DFT-r2SCAN gives chalcopyrite silver gallium diselenide (at p = 1 GPa) an average volume per atom of 24.4 Å^3/atom. Measurements on AgGaSe2 (I-42d) at ambient pressure find a volume of 24.26 Å³/atom (diffraction).

TPSS gives tetragonal Cd4SSe2Te (I-4m2) a DOS within ~0.2 eV of EF of 0.266 states/eV per atom.

HISS gives V3Se (I-42m) an average volume per atom of 13.1 Å^3/atom.

DFT-PBEsol gives trigonal Cs2FeF6 (P-3m1) (NM calculation) a DOS within ~0.4 eV of EF of 0.926 states/eV per atom.